Calculated properties

compound & symmetry & system & functional & remark & result & experiment \\
\hline
orthorhombic Co$_{5}$FeMn$_{6}$ & No. 71 & (001) surface plane, film 17.8 angstroms in thickness & vdW-DF-C09 & doubtful: it includes the strain energy of another functional's geometry & γ$_{surf}$ 3.15 J/m² & - \\
MnPtCu2 & P4/mmm & neutral Mn-on-Pt antisite, 32-atom cell, from the pure elements & GGA-PBEsol & - & formation energy E$_{f}$ 1.78 eV & - \\
monoclinic AuPd$_{6}$Sb$_{2}$ & No. 12 & (010) surface plane, film 8.3 angstroms in thickness & r²SCAN & - & E$_{vac}$ − E$_{F}$ 4.78 eV & - \\
orthorhombic PdTa$_{2}$ & No. 69 & neutral tantalum-on-palladium antisite (Ta$_{Pd}$), Ta-rich case, periodic cell with 27 atoms & r²SCAN & - & formation energy E$_{f}$ 1.03 eV & - \\
cubic GaCo$_{4}$Se$_{8}$ & No. 216 & (001) surface plane, film 10.0 angstroms in thickness & HSE & doubtful: it includes the strain energy of another functional's geometry & γ$_{surf}$ 0.33 J/m² & - \\
tetragonal Ag$_{2}$La$_{4}$O & No. 139 & neutral missing lanthanum atom (v$_{La}$) (next to 1 Ag and 1 O), 35-atom supercell, elemental reference states & HSE & doubtful: it includes the strain energy of another functional's geometry & formation energy E$_{f}$ 1.89 eV & - \\
orthorhombic silver sulfide (Ag$_{2}$S) & No. 19 & (001) surface plane, film 10.6 angstroms in thickness & r2SCAN+D3(BJ) & - & electron affinity (EA) 5.13 eV & Ag2S (P21/c): electron affinity = 3.66 eV \\
tetragonal Ru$_{3}$NbGe$_{2}$ & No. 123 & (110) surface plane, film 4.2 angstroms in thickness & r2SCAN+D3(BJ)+SOC & - & γ$_{surf}$ 2.08 J/m² & - \\
rhombohedral V$_{3}$ZrC$_{4}$ & No. 166 & (11-20) surface plane, film 4.5 angstroms in thickness & r²SCAN & - & density of states N(E) averaged over approximately E$_{F}$ ± 0.2 eV 0.493 states/eV per atom & - \\
trigonal ScZnMgAs$_{2}$ & No. 156 & - & r²SCAN & doubtful: the cell and its end members may not have kept one structure & enthalpy of mixing ΔH$_{mix}$ from the P-3m1 end members Mg$_{2}$ScAs$_{2}$ and Zn$_{2}$ScAs$_{2}$ -7.977 meV/atom & - \\
hexagonal In$_{3}$AuCa$_{3}$Ge$_{2}$ & No. 189 & - & r2SCAN+SOC & doubtful: it includes the strain energy of another functional's geometry & formation energy -0.69 eV atom⁻¹ & - \\
tetragonal silver gallium selenide (AgGaSe$_{2}$) & No. 115 & - & M08-SO & - & calculated maximum gap around the Fermi energy 2.624 eV; calculated HOMO-LUMO energy gap ΔE$_{HL}$ 2.624 eV & AgGaSe2 (I-42d): band gap = 1.83 eV \\
orthorhombic SnAg$_{2}$Se$_{2}$Te & No. 36 & (010) surface plane, film 3.8 angstroms in thickness & HISS & - & ionization potential (IP) 5.90 eV & - \\
rhombohedral Bi$_{6}$Ca$_{8}$Sr & No. 148 & - & GGA-PBEsol & - & frequency of the lowest Γ-point optical mode (negative values denote imaginary frequencies) 39.54 cm⁻¹ & - \\
tetragonal AgPt$_{3}$Y$_{2}$Ge$_{4}$ & No. 115 & - & HSE & - & density of states N(E) averaged over approximately E$_{F}$ ± 0.4 eV 0.330 states/eV per atom & - \\
rhombohedral Ni$_{3}$Fe$_{4}$ & No. 160 & (11-20) surface plane, film 4.9 angstroms in thickness & r²SCAN & - & average nearest-neighbour interatomic distance 2.396 Å; film thickness (nucleus to nucleus) 3.925 Å; minimum nearest-neighbour distance 2.350 Å & - \\
alpha-titanium monoxide & - & - & r²SCAN & - & length of lattice vector a 9.320 Å; length of lattice vector b 4.136 Å; lattice constant c 5.844 Å; density 4.933 g/cm³; average nearest-neighbour interatomic distance 2.043 Å; conventional unit cell angle β 107.4 degrees & a = 5.862, b = 4.143, c = 9.342 Å (monoclinic vacancy-ordered Ti5O5, A12/m1 setting, X-ray powder diffraction, on the paper's own axes), density = 4.93 g/cm³ (α, monoclinic, theoretical density) \\
orthorhombic Ag$_{2}$K$_{2}$GeS$_{4}$ & No. 70 & (001) surface plane, film 15.5 angstroms in thickness & GGA-PBEsol & - & ionization potential (IP) 4.90 eV & - \\
triclinic AlGa$_{7}$N$_{5}$As$_{3}$ & No. 1 & cadmium-for-gallium substitution (Cd$_{Ga}$) (site 7 of 7), substituted fraction x = 1/14 & HSE & - & density of states N(E) averaged over approximately E$_{F}$ ± 0.4 eV 0.055 states/eV per atom & - \\
monoclinic Al$_{4}$GaInSb$_{6}$ & No. 8 & - & r2SCAN+D3(BJ) & doubtful: it includes the strain energy of another functional's geometry & formation energy -0.22 eV atom⁻¹ & - \\
Ca2Au6Sb & P-3m1 & (10-10) surface, 11.0 Å film & r²SCAN & - & density of states N(E) averaged over approximately E$_{F}$ ± 0.2 eV 0.331 states/eV per atom & - \\
UCo2Ge2 & Cmmm & Sb substituting for Ge (site 1 of 2), 1 in 12 & r²SCAN & - & density of states N(E) averaged over approximately E$_{F}$ ± 0.4 eV 0.733 states/eV per atom; spin polarization around the Fermi energy -8.09 %; total magnetization of the cell 9.215 μ_B; highest spin moment of any atom 2.385 μ_B & - \\
orthorhombic Cu$_{3}$Au & No. 47 & - & GGA-PBEsol & - & density of states N(E) averaged over approximately E$_{F}$ ± 0.4 eV 0.297 states/eV per atom & - \\
GaPt$_{2}$Y & - & (10-10)-oriented film, ca. 11 Å thick, in the ordered crystal's own setting, outermost Pt sites occupied by Pd & WC & - & density of states N(E) averaged over approximately E$_{F}$ ± 0.2 eV 0.540 states/eV per atom & - \\
melilite-type FeBa$_{2}$Ge$_{2}$O$_{7}$ & - & gallium-for-germanium substitution (Ga$_{Ge}$), substituted fraction x = 1/8 & r2SCAN+rVV10 & - & calculated maximum gap around the Fermi energy 1.668 eV; calculated HOMO-LUMO energy gap ΔE$_{HL}$ 0.000 eV & - \\
rhombohedral Co$_{4}$Rh$_{3}$ & No. 166 & (11-20) surface plane, film 5.2 angstroms in thickness & GGA-PBEsol & - & total magnetic moment per atom 1.45 μB/atom & - \\
cubic PtFe$_{4}$Hf & No. 216 & neutral missing platinum atom (v$_{Pt}$), 24-atom supercell, elemental reference states & rSCAN & doubtful: it includes the strain energy of another functional's geometry & formation energy E$_{f}$ 4.14 eV & - \\
orthorhombic Rh$_{3}$W & No. 59 & - & rev-vdW-DF2 & doubtful: it includes the strain energy of another functional's geometry & formation energy -0.26 eV atom⁻¹ & - \\
orthorhombic In$_{2}$RhLa & No. 63 & (001) surface plane, film 15.8 angstroms in thickness & r²SCAN & - & average nearest-neighbour interatomic distance 2.727 Å; film thickness (nucleus to nucleus) 14.99 Å; minimum nearest-neighbour distance 2.642 Å & - \\
tetragonal AgPd$_{5}$Si & No. 123 & magnesium-for-silver substitution (Mg$_{Ag}$), substituted fraction x = 1/4 & GGA-PBEsol & - & energy of substitution -1.74 eV & - \\
tetragonal MnMgRb$_{2}$F$_{6}$ & No. 123 & zinc-for-magnesium substitution (Zn$_{Mg}$), substituted fraction x = 1/4 & r²SCAN & not the ground state & energy of substitution 3.61 eV & - \\
NbRhSb & F-43m & (110) surface, 4.3 Å film & GGA-PBEsol & - & density of states N(E) averaged over approximately E$_{F}$ ± 0.2 eV 0.754 states/eV per atom; spin polarization around the Fermi energy 23.30 %; highest spin moment of any atom 0.411 μ_B & - \\